DFT results

crystal, symmetry, case, method, result, lab value
α-SnS, Pnma, "(001) biaxial strain, ε_∥ = -2.25%, ε_⊥ = 0", LDA, theoretical minimum direct band gap 0.904 eV, "unstrained SnS (orthorhombic, Pnma): smallest direct gap 1.3 eV (approximate)"
Li2HfCl6 (lithium hafnium chloride), R-3, "[11-20] axis strained by -3%, remaining dimensions unchanged", HSE06+D3, theoretical minimum direct band gap 5.708 eV; total energy per atom referenced to zero strain 3.478 meV/atom; uniaxial stress σ (positive in tension) -1.554 GPa, -
Mg2CdZn2S5, I-4m2, "+3% biaxial strain in the (001) plane, other dimensions held", LDA, theoretical minimum direct band gap 1.798 eV, -
BiAsSeTe2, R-3m, cell parameters taken from BiSbSeTe2, HISS+SOC, theoretical minimum direct band gap 0.299 eV, -
RbMgAuSe2 (rubidium magnesium gold selenide), P2/c, cell parameters taken from KMgAuSe2, HSE06, theoretical minimum direct band gap 3.230 eV, -
LN-type ZnTiO3, -, "(0001) biaxial strain, ε_∥ = +3%, ε_⊥ = 0", HSE06, theoretical minimum direct band gap 4.709 eV, unstrained ZnTiO3 (R-3): band gap 3.1 eV
β′-MoO3, -, +1% biaxial strain parallel to (001), HSE06, theoretical minimum direct band gap 2.365 eV, "MoO3 (orthorhombic alpha-MoO3, Pnma): smallest direct gap 3.2 eV (nanostructure, diffuse reflectance spectroscopy)"
Cu2ZnSnO4 (copper zinc tin oxide), C2/m, -, HSEsol, theoretical minimum direct band gap 2.006 eV, -
ferroelectric LiTaO3, R3c, at 10 GPa, HSE06, theoretical minimum direct band gap 5.711 eV, LiTaO3 (R3c) at ambient pressure: smallest direct gap 4.9 eV (298 K)
Mg2HfTiN4, P2/m, "+1.5% uniaxial strain along [001], other dimensions held", PBEsol, theoretical minimum direct band gap 0.617 eV, -
BaSe2, I4/mcm, on the lattice of CaSe2, PBEsol, theoretical minimum direct band gap 1.174 eV, -
SrHfO3 (strontium hafnium oxide), Cmcm, "(001) biaxial strain, ε_∥ = +2%, ε_⊥ = 0", HSE06, theoretical minimum direct band gap 5.585 eV, "SrHfO3 (Pnma): band gap 6.1 eV (film, spectroscopic ellipsometry)"